PET-OMAD-S (machine-learned potential) predicts that ordered Ni3Si0.5Ge0.5 (space group P4/mmm) (P4/mmm chemical order, 67% hetero-pairs) has an atomic volume of 10.6 Å^3/atom.
r²SCAN gives Al5Cu2Ag2Rh (space group Cm) an atomic volume of 15.4 Å^3/atom.
r²SCAN predicts that In2Co (space group Fddd) (pressure: 2.5 GPa) has an atomic volume of 17.6 Å^3/atom. Experimentally, In2Co (Fddd) at ambient pressure has a volume of 18.46 Å³/atom (diffraction).
optB88-vdW predicts that L10 AuCu (space group P4/mmm) (-4.5% biaxial strain in the (100) plane) has an atomic volume of 15.0 Å^3/atom. In experiments on unstrained AuCu (P4/mmm), the volume is 14.39 Å³/atom (diffraction).